Simulation summary

Within r2SCANh, a neutral phosphorus-site vacancy (site 2 of 7) in rhombohedral In$_{6}$GaP$_{7}$ (R3m) (42-atom cell) is found to have a calculated largest gap near E$_{F}$ of 0.311 eV, a calculated energy gap between occupied and unoccupied states of 0.000 eV and a largest atomic spin magnetic moment of 0.070 μ_B.
orthorhombic W$_{2}$VSi$_{6}$(001) surface (Immm) (14.3 Å film) was studied in r²SCAN (remark: doubtful: it includes the strain energy of another functional's geometry), where its E$_{surf}$ equals 2.97 J/m².
tetragonal LuLi$_{2}$Cl$_{5}$(100) surface (I4/m) (8.1 Å film) was studied in DFT-LDA, where its mean nearest-neighbour distance equals 2.328 Å, its film thickness t from the outermost nuclear positions equals 7.843 Å and its shortest interatomic distance equals 2.144 Å.
C substituting for N (next to 1 Ga) in Sr6AlGaN6 (P-6) (1 in 12) was studied in GGA-PBE, where its total spin moment m$_{s}$ of the cell equals 1 μ_B and its largest atomic spin magnetic moment equals 0.417 μ_B.
The (100) surface of HgSO4 (Pmn21) (6.6 Å film) was studied in GGA-PBE, where its calculated E$_{gap}$ equals 1.86 eV. Experiment gives bulk HgSO4 (Pmn21) a band gap of 4.13 eV (298 K, UV-Vis-NIR transmittance).
Substitutional antimony on the silicon site in monoclinic Si$_{2}$CO$_{6}$ (C2) (12.5% Sb) was studied in GGA-PBEsol, where its total spin moment m$_{s}$ of the cell equals 1 μ_B and its largest atomic spin magnetic moment equals 0.167 μ_B.
Within vdW-DF2, tetragonal ZnSrPF(100) surface (P4/nmm) (6.1 Å film) is found to have a calculated direct gap E$_{g}$,dir of 0.998 eV.
trigonal Al$_{3}$InN$_{4}$ (P3m1) was studied in HSE, where its calculated largest gap near E$_{F}$ equals 2.607 eV and its calculated energy gap between occupied and unoccupied states equals 2.607 eV.